Computed values

We ran r2SCAN on Zr2Al3Ga (Fmmm) and found that its N(E) within ~0.4 eV of EF is 0.392 states/eV per atom.

When orthorhombic WRu6Al5 (Cmmm) is calculated with r2SCAN+SOC, the N(E) within ~0.4 eV of EF is 0.496 states/eV per atom.

When trigonal Ca3Ag2Sn2As4 (P-3m1) (constrained to the Ca3Ag2Sn2P4 lattice) is calculated with rev-vdW-DF2, the N(E) within ~0.4 eV of EF is 0.181 states/eV per atom.

When monoclinic ZnHg3P8 (C2/m) (+1.5% biaxial strain parallel to (100), zero out-of-plane strain) is calculated with rVV10 (remark: doubtful: a control may not isolate what it is meant to, or may not be quite as described), the N(E) within ~0.4 eV of EF is 0.174 states/eV per atom, the strain energy Es is 3.138 meV/atom and the mean in-plane stress σ∥ (positive = tensile) is 1.496 GPa.

When Mn16PbGe (C2/m) is calculated with AM05, the N(E) within ~0.4 eV of EF is 1.228 states/eV per atom.

We ran r2SCAN on orthorhombic Nb6Cr5Ni (Immm) (-3.6% strain along the [001] axis, no transverse cell relaxation) and found that its N(E) within ~0.4 eV of EF is 0.869 states/eV per atom, its strain energy Es is 18.57 meV/atom and its stress along the uniaxial loading direction (positive for tension) is -11.89 GPa.

When Ca2FeRh3 (R-3m) is calculated with PBEsol (remark: not the ground state), the N(E) within ~0.4 eV of EF is 1.002 states/eV per atom and the maximum site-projected spin moment is 2.688 μ_B.

When InGaAl10N10As2 (P1) (+2% uniaxial strain along [100]) is calculated with r2SCAN, the N(E) within ~0.4 eV of EF is 0.036 states/eV per atom, the strain energy Es is 2.760 meV/atom and the stress along the uniaxial loading direction (positive for tension) is 3.657 GPa.

When hexagonal Ni3In2Bi (P6/mmm) (P6/mmm-type order, 33% pairs of dissimilar atoms) is calculated with LDA (remark: doubtful: a label or description may not fit the structure that was computed), the N(E) within ~0.4 eV of EF is 0.507 states/eV per atom.

When monoclinic CuGeO3 (P2_1/c) is calculated with vdW-DF2, the N(E) within ~0.4 eV of EF is 0.453 states/eV per atom.

We ran r2SCAN on tetragonal TaTi2Mo13 (P4/mmm) (remark: doubtful) and found that its N(E) within ~0.4 eV of EF is 0.561 states/eV per atom.

We ran PBEsol on monoclinic Co2PdPtNi8 (C2/m) and found that its N(E) within ~0.4 eV of EF is 1.374 states/eV per atom, its spin polarisation of the electronic states near the Fermi level is -66.32 % and its maximum site-projected spin moment is 1.807 μ_B.

We ran optB88-vdW on cubic Mg4Hf4Cu3AgAu4 (P-43m) (constrained to the Mg4Hf4Cu3AgZn4 lattice) (remark: doubtful) and found that its N(E) within ~0.4 eV of EF is 0.444 states/eV per atom.

We ran PBEsol on Ru4IrPtNi2Al8 (Fmm2) and found that its N(E) within ~0.4 eV of EF is 0.293 states/eV per atom.

When tetragonal Sc2Ti2Ni7Pd5 (I-42m) ((001) plane strained biaxially by +3%) is calculated with PBEsol, the N(E) within ~0.4 eV of EF is 0.769 states/eV per atom, the strain energy Es is 15.65 meV/atom and the mean in-plane stress σ∥ (positive = tensile) is 6.174 GPa.

When Nb2Pd2GeSi (Pmc21) is calculated with AM05, the N(E) within ~0.4 eV of EF is 0.578 states/eV per atom.

We ran r2SCAN on Cu4O3 (I41/amd) (+1.5% uniaxial strain along [100], other dimensions held) and found that its N(E) within ~0.4 eV of EF is 0.185 states/eV per atom, its spin polarisation of the electronic states near the Fermi level is -7.29 %, its maximum site-projected spin moment is 0.625 μ_B, its strain energy Es is 1.614 meV/atom and its stress along the uniaxial loading direction (positive for tension) is 2.850 GPa. Experiment gives unstrained Cu4O3 (I41/amd) an ordered moment of 0.46 μB (single crystal, for Cu, single-crystal neutron diffraction).

When cubic TaB12 (Fm-3m) is calculated with BEEF-vdW, the N(E) within ~0.4 eV of EF is 0.128 states/eV per atom, the polycrystalline shear modulus in the Voigt-Reuss-Hill approximation is 178.4 GPa, the Young's modulus (Voigt–Reuss–Hill average) is 430.3 GPa, the elastic modulus C11 is 391.8 GPa, the elastic modulus C12 is 169.8 GPa and the elastic modulus C44 is 245.3 GPa.

When orthorhombic Zr2SSe3 (Pmm2) is calculated with vdW-DF-C09, the N(E) within ~0.4 eV of EF is 0.437 states/eV per atom.

When trigonal In2Al4N3As3 (P3m1) (under +3% shear between [0001] and [1-100]) is calculated with HSE06, the N(E) within ~0.4 eV of EF is 0.043 states/eV per atom.

When Sn5S6Te4 (P3m1) is calculated with r2SCAN+D3(BJ), the N(E) within ~0.4 eV of EF is 0.244 states/eV per atom.

When rhombohedral Pd3Ni3Ag2AuSn6 (R3) ((10-10) plane strained biaxially by -2%) is calculated with HSEsol, the N(E) within ~0.4 eV of EF is 0.261 states/eV per atom, the strain energy Es is 9.029 meV/atom and the mean in-plane stress σ∥ (positive = tensile) is -4.664 GPa.

We ran LDA on trigonal Sn2VMo2Te10 (P-3m1) and found that its N(E) within ~0.4 eV of EF is 0.882 states/eV per atom, its spin polarisation of the electronic states near the Fermi level is 16.57 % and its maximum site-projected spin moment is 1.692 μ_B.

We ran PBEsol on triclinic YTiAu6 (P1) (P1-type order, 50% pairs of dissimilar atoms) and found that its N(E) within ~0.4 eV of EF is 0.514 states/eV per atom and its relative energy E_rel (reference: Pmm2 ordering) is 4.304 meV/atom.

We ran optB86b-vdW on tetragonal MoMnAs (P4/nmm) and found that its N(E) within ~0.4 eV of EF is 0.743 states/eV per atom and its maximum site-projected spin moment is 2.905 μ_B.

We ran BLYP on orthorhombic CaPdSn4 (Cmcm) and found that its N(E) within ~0.4 eV of EF is 0.450 states/eV per atom.

When ZnVAlO4 (Imma) (no spin) is calculated with r2SCAN, the N(E) within ~0.4 eV of EF is 0.597 states/eV per atom and the total energy referenced to the ferromagnetically initialised calculation is 1012 meV per V atom.

We ran r2SCAN on monoclinic Ti8C2N3 (C2/m) ((001) plane strained biaxially by +1.5%) and found that its N(E) within ~0.4 eV of EF is 0.522 states/eV per atom, its strain energy Es is 6.499 meV/atom and its mean in-plane stress σ∥ (positive = tensile) is 5.871 GPa.

We ran PBEsol on Rh2O3(II)-type Fe2O3 and found that its N(E) within ~0.4 eV of EF is 0.800 states/eV per atom, its spin polarisation of the electronic states near the Fermi level is -82.07 % and its maximum site-projected spin moment is 0.858 μ_B. Experiment gives Fe2O3 (R-3c) an ordered moment of 4.22 μB (for Fe).

When orthorhombic Fe5CoPd6 (Immm) is calculated with r2SCAN, the N(E) within ~0.4 eV of EF is 0.608 states/eV per atom, the spin polarisation of the electronic states near the Fermi level is -58.57 % and the maximum site-projected spin moment is 3.355 μ_B.

We ran HSE06 on monoclinic MgCdScN (P2_1/m) (Pm-type order, 56% pairs of dissimilar atoms) and found that its N(E) within ~0.4 eV of EF is 0.323 states/eV per atom.

When tetragonal Fe2InSi (P4/mmm) (spin polarization neglected) is calculated with PBEsol+SOC (remark: doubtful: the average over energy may be far from the value at the Fermi level itself, and can even change the other way), the N(E) within ~0.4 eV of EF is 1.190 states/eV per atom.